First-principles data

Compound; Space group; System; Theory; Remark; Result; measured
hexagonal TmNiGe; P63/mmc, #194; -; SCAN+rVV10; -; "density of states within about 0.2 eV of the Fermi level 1.318 states/eV per atom; spin polarisation near the Fermi level -51.25 %; largest spin moment on one atom 1.743 μB"; -
delafossite CuGaO2; -; +1.12% [1-100]/[0001] shear strain; evGW0@PBEsol; -; computed smallest direct gap 3.380 eV; CuGaO2 (Pna21): optical gap 1.47 eV (at an unstated temperature, by diffuse reflectance, on a powder)
tetragonal Pt4Cu3Al; I4/mmm, #139; biaxial ε∥ = +1%, (001) plane; OFR2; -; density of states within about 0.2 eV of the Fermi level 0.371 states/eV per atom; -
Mn3FeGe2F12; C2; -; r²SCAN+rVV10; -; net magnetic moment 1.06 μB/atom; -
hexagonal PtCu4In; P-6m2, #187; fixed PtNi4In cell; DFT-PBEsol; -; density of states within about 0.2 eV of the Fermi level 0.358 states/eV per atom; -
trigonal Al9Tl3N2; P-3m1, #164; -; DFT-PBEsol; -; volume 18.1 Å³/atom; -
orthorhombic Si2CGe; Cmm2, #35; -; rSCAN; -; density of states within about 0.4 eV of the Fermi level 0.043 states/eV per atom; -
Cs2AuCuTe2; C2/m; -; PET-OMat-S+D3(BJ) (machine-learned potential); -; "shear modulus (Hill average) 4.00 GPa; Young's modulus (Hill average) 10.73 GPa; Poisson's ratio (Hill average) 0.340; longitudinal speed of sound in a polycrystal 1.781 km/s; transverse speed of sound in a polycrystal 0.877 km/s; elastic Debye temperature 84.64 K"; -
monoclinic Ir2Bi5O12; C2/m, #12; +2.25% [001]/[010] shear strain; MACE-MPA-0 (machine-learned potential); -; "energy relative to the unstrained cell 0.805 meV/atom; shear stress 0.764 GPa"; -
Zr3Nb2C4; C2/m; -; PET-MAD-S 1.6 (machine-learned potential); -; formation energy -0.90 eV/atom; -
Mg3HgSe2Te2; Amm2; -; DFT-r2SCAN; -; "hole mass (harmonic mean over directions) 0.325 m_e; median energy of the optical transitions 5.386 eV"; -
trigonal GaGeSb; P-3m1, #164; -; PET-MAD-S 1.6 (machine-learned potential); -; "shear modulus (Hill average) 27.06 GPa; Young's modulus (Hill average) 69.20 GPa; elastic constant C11 90.67 GPa; elastic constant C12 33.40 GPa; elastic constant C13 29.87 GPa; elastic constant C33 102.1 GPa"; -
fcc Ru; -; -; DFT-r2SCAN; -; computed band gap 0.00 eV; Ru (P63/mmc): band gap 0 eV (a metal, no gap)
CsRbSn2O3; R-3m; +1.2% shear strain between [1-100] and [0001]; DFT (LDA); -; computed smallest direct gap 0.783 eV; -
MoP2; C2/m; -; DFT-r2SCAN; -; "shortest distance from Mo to its first shell of neighbours 2.472 Å; longest distance from Mo to its first shell of neighbours 3.170 Å"; -
Sr4SnGeO8; Cmmm; -; MS0; doubtful; hole mass (harmonic mean over directions) 1.507 m_e; -
triclinic Cd2Zn2Hg2S3Se3; P1, #1; P1-type order, 50% pairs of dissimilar atoms; Stillinger-Weber (force field); -; energy relative to the Cm order 2.004 meV/atom; -
monoclinic Zn3AsCl3; Pm, #6; -; DFT (LDA); -; hole mass (harmonic mean over directions) 0.278 m_e; -
CaVF5; Immm; -; DFT-r2SCAN; not the ground state; formation energy -3.64 eV/atom; -
rhombohedral InGa6Sb4As3; R3m, #160; -; r²SCAN+rVV10; -; computed band gap 0.00 eV; -
LiMgPdSn-type CrFeCoGe; -; -; HISS; -; "density of states within about 0.2 eV of the Fermi level 0.409 states/eV per atom; spin polarisation near the Fermi level 57.14 %; largest spin moment on one atom 3.591 μB"; -
rhombohedral Pd2Te3; R-3m, #166; -; r²SCAN+D3(BJ); -; "density 8.429 g/cm³; mean distance to the nearest neighbour 2.669 Å; lattice constant a 4.037 Å; lattice constant c 49.88 Å; mean distance from the Pd site to its 6 nearest neighbours 2.682 Å"; -
hexagonal RhGe; P63mc, #186; -; DFT-r2SCAN; -; "density of states within about 0.2 eV of the Fermi level 0.469 states/eV per atom; mean Fermi velocity 6.810 10⁵ m/s; energy relative to the Pnma structure 569.8 meV/atom"; -
triclinic LaCoInGaBi; P-1, #2; P-1 ordered phase; DFT-r2SCAN; -; "density 8.066 g/cm³; mean distance to the nearest neighbour 2.597 Å; lattice constant a 6.835 Å; lattice constant b 6.837 Å; lattice constant c 8.861 Å"; -